DFT results

| Crystal | Space group | Theory | Result | expt. |
|---|---|---|---|---|
| BrScSe | Pmmn | a calculation of effective masses (r2SCAN on HSE06+D3's structure, without spin-orbit coupling) | hole effective mass in the lightest direction 0.28 m_e; mh* along the heaviest direction 35.52 m_e; energy separation to the next band at the valence band maximum 0.25 eV; smallest vertical gap to the next band up among states near the conduction band edge 0.00 eV; minimum VB1–VB2 splitting over states near the VBM 0.19 eV | - |
| antifluorite Na2S | Fm-3m | r2SCAN+rVV10 | ε(0) 6.0 | static permittivity = 5 |
| AlNaSe2 | I4/mcm | DFT-r2SCAN | clamped-ion permittivity ε∞ computed with the r2SCAN functional 5.08 | - |
| BaCu2Se2 | Pnma | a learned potential, at 300 K with vibrations, on a structure that the potential relaxed and DFT didn't | MLIP atomic volume at 300 K with phonon contributions 21.70 A^3/atom | volume = 21.78 Å³/atom (diffraction) |